Calculated properties

[DFT (LDA)] (010)-oriented ordered Zr0.5Hf0.5O2 surface in Pmmn, #59, 5.3 Å film: theoretical direct band gap = 2.496 eV
[DFT-PBEsol] (11-20)-oriented MgHgSeTe surface in P3m1, #156, 4.4 Å film: theoretical direct band gap = 2.063 eV
[PET-OMat-S (machine-learned potential)] nickel (Ni), Pd_{Ni} defect, 1 in 27: energy of substitution = 0.24 eV
[r2SCAN+D4] Gd2O3 in Ia-3: largest local spin magnetic moment μ_spin = 6.854 μB
[DFT-PBEsol] ZrSiGeO6 in P2, #3 (remark: doubtful: the cell and its end members may not have kept one structure): ZrSi2O6–ZrGe2O6 mixing energy (C222 endmembers as reference) = 3.686 meV/atom
[DFT (LDA)] ordered GeS0.5Se0.5 in P21/m, #11, 2D sheet, 1 layer: theoretical direct band gap = 1.285 eV; vs experimental value: bulk GeS0.5Se0.5 (alloy, Pnma): smallest direct gap = 1.38 eV (polarised absorption and photoreflectance)
[DFT-r2SCAN] ordered Cd0.5Zn0.5Te in P-4m2, #115, neutral Te_{Cd} defect, 32-atom cell: mean outward displacement of first-shell atoms from the defect site = 0.176 Å, largest host-atom relaxation distance = 0.311 Å
[DFT-PBE] (001)-oriented rock salt zirconium nitride surface, 9.1 Å film: near-Fermi-level density of states (DOS, window half-width ≈ 0.2 eV) = 0.428 states/eV per atom
[DFT-PBEsol] Pt-Cu compound PtCu3 in Pm-3m, #221, (111) surface plane, 6.5 Å film (remark: doubtful): near-Fermi-level density of states (DOS, window half-width ≈ 0.2 eV) = 0.358 states/eV per atom
[HSE06@PBE] tungsten sulfoselenide (WSeS) in C2/m, #12, 2D sheet, 1 layer: theoretical direct band gap = 2.290 eV; vs experimental value: WSeS (alloy, P63/mmc): optical gap = 1.77 eV (1 layer, micro-photoluminescence peak)
[DFT-PBEsol] Zn2SnGeO6 in R3, #146, Ga_{Ge} defect, 1 in 4: energy of substitution = 1.27 eV
[DFT-PBEsol] (110)-oriented tetragonal silver gallium sulfide surface, 6.0 Å film: ionization potential = 6.01 eV
[DFT-PBE] Pt-Pd compound PtPd2 in P-3m1, #164, Ni_{Pd} defect (next to 12 Pd), 1 in 16: energy of substitution = 0.15 eV
[DFT-PBEsol] Cs4Sn3PbF12 (cesium tin lead fluoride) in Im-3m, #229: me* = 0.34 m0
[PW91] vulcanite (copper monotelluride), 2D sheet, 3 layers: near-Fermi-level density of states (DOS, window half-width ≈ 0.2 eV) = 0.349 states/eV per atom
[revPBE+D3(BJ)] In2PAs in P-4m2: theoretical energy of the lowest unoccupied state relative to the highest occupied state = 0.000 eV